First-principles data

LiTe2Y (space group R-3m, #166) | DFT (PBEsol) | m_h* (harmonic average over directions): 0.357 m0
TaZn2 (space group Cmmm, #65), uniaxial strain ε = -1.6% along [001] | PET-OMat-S (machine-learned potential) | volume per atom: 15.5 Å³ per atom
3C-CSi | GW (G0W0@PBE) | calculated E_gap: 2.16 eV [experiment: band gap = 2.36 eV (3C, 298 K)]
alpha-Zr | DFT (r2SCAN) | volume per atom: 23.5 Å³ per atom [experiment: volume = 23.28 Å³/atom (diffraction)]
BTi (space group Pnma, #62) | DFT (r2SCAN) | mean density of states in a window of roughly ±0.4 eV centred on E_F: 0.488 states/eV per atom
TaS2, sheet, -0.8% biaxial strain in its plane | DFT (r2SCAN) | WF: 6.05 eV
N8Si5Zr (space group I-4, #82) | PET-MAD-S 1.6 (machine-learned potential) (remark: without LO-TO splitting) | ω_max(Γ): 991 cm^-1
Ba2TiRuO6 (space group Fm-3m) | DFT (r2SCAN) | volume per atom: 12.8 Å³ per atom
BiPb (space group R-3m, #166) | PET-MAD-S 1.6 (machine-learned potential) | heat of formation: 0.11 eV/atom
MoPt2W (space group Pm, #6), uniaxial strain ε = +4.5% along [001] | DFT (PBE) | mean density of states in a window of roughly ±0.2 eV centred on E_F: 0.773 states/eV per atom
AuBaBi (space group P63/mmc, #194) | DFT (PBEsol) | heat of formation: -0.80 eV/atom
KLaO6Ru2 (space group Amm2, #38), ε_biax = +1.2% in the (001) plane | DFT (PBEsol) | strain energy E_s: 3.711 meV atom⁻¹ | avg. in-plane stress (+ = tension): 4.127 GPa
BaCaO6Ti2 (space group P4mm, #99) | rigid-ion Morse (force field) (remark: doubtful: it relaxed to a cell whose proportions differ from the given one's by over 8%) | VRH shear modulus G: 86.90 GPa | E_Hill: 222.5 GPa | C11: 316.5 GPa | C12: 62.24 GPa | C13: 126.7 GPa | C33: 253.7 GPa
Ge5Si3 (space group P-43m, #215), ε_biax = +1% in the (001) plane | DFT-LDA | lowest optical-branch frequency at the BZ center (negative for an imaginary mode): 90.61 cm^-1
Mo2N3W (space group P63/mmc, #194) | DFT (r2SCAN) | volume per atom: 10.0 Å³ per atom
Ge3SSeTe (space group P3m1, #156) | PET-OMat-S (machine-learned potential) | VRH shear modulus G: 18.96 GPa | E_Hill: 48.00 GPa | C11: 78.19 GPa | C12: 24.61 GPa | C13: 25.21 GPa | C33: 32.04 GPa
BrClRb2 (space group P4/mmm, #123), ε_biax = -1.5% in the (001) plane | HSE06@PBE | calculated E_gap: 5.22 eV
SnSi4C2Ge3 (space group Cm), -1% uniaxial strain along [001] | GFN1-xTB (tight binding) | mean density of states in a window of roughly ±0.2 eV centred on E_F: 0.028 states/eV per atom | strain energy E_s: 0.998 meV atom⁻¹ | uniaxial stress (+ tensile, − compressive): -1.742 GPa
Ga2PSb (space group P-4m2), P-4m2 order with 33% unlike pairs | SevenNet-0 (machine-learned potential) | heat of formation: -0.24 eV/atom
Co8Nb3Ti (space group P-4m2, #115), under biaxial strain of -1.5% in the (001) plane, other dimensions fixed | MACE-MPA-0 (machine-learned potential) | strain energy E_s: 8.841 meV atom⁻¹ | avg. in-plane stress (+ = tension): -7.763 GPa
R8 Ge (space group R-3), +2.4% biaxial strain in the (0001) plane, other dimensions held | GFN1-xTB (tight binding) (remark: doubtful: the average over energy may be far from the value at the Fermi level itself, and can even change the other way) | mean density of states in a window of roughly ±0.2 eV centred on E_F: 0.090 states/eV per atom
Na2H8AsPO10 (space group Pm) | DFT (r2SCAN) | lattice parameter a: 5.374 Å | unit-cell parameter b: 6.986 Å | lattice constant c: 5.750 Å | ρ: 2.463 g/cm^3 | average distance from each atom to its closest neighbor: 1.276 Å | conventional-cell β: 92.82 °
Fe3Ni3Se8 (space group C2/m, #12) | MACE-MPA-0 (machine-learned potential) | volume per atom: 16.8 Å³ per atom
L12 Fe3Pt | revPBE | mean density of states in a window of roughly ±0.2 eV centred on E_F: 1.128 states/eV per atom | average electron speed at the Fermi level: 3.099 10⁵ m/s | spin polarization P close to the Fermi level: -62.95 % | maximum atom-resolved spin moment: 2.696 μ_B [experiment: ordered moment = 2.7 μB (Cu3Au type, for Fe, 4.2 K, atomically ordered)]